Calculated properties

Calculations on In [P63/mmc] with r2SCAN yield a volume of 26.3 Å³/atom. In the lab, In (I4/mmm) shows a volume of 26.02 Å³/atom (diffraction). With r2SCAN+rVV10, we obtain for Sn₂Mn₂Tl₃KTe₈ [P222, no. 16] a max. atomic moment of 4.40 μ_B, a saturation magnetization of 0.00 T and a lowest energy among non-FM spin configurations, referenced to FM of -15 meV per magnetic atom. Calculations on Nb₈NiPTe₈ [C2/m, no. 12] with r2SCAN+rVV10 (remark: the magnetic order is undecided) yield a max. atomic moment of 0.13 μ_B, a saturation magnetization of 0.04 T, a magnitude of the spin polarization at the Fermi level of 2 % and a lowest energy among non-FM spin configurations, referenced to FM of 0.0 meV per magnetic atom. Calculations on Cu₂BaO₄ [Cmmm, no. 65] with r2SCAN+rVV10 yield a volume of 15.3 Å³/atom.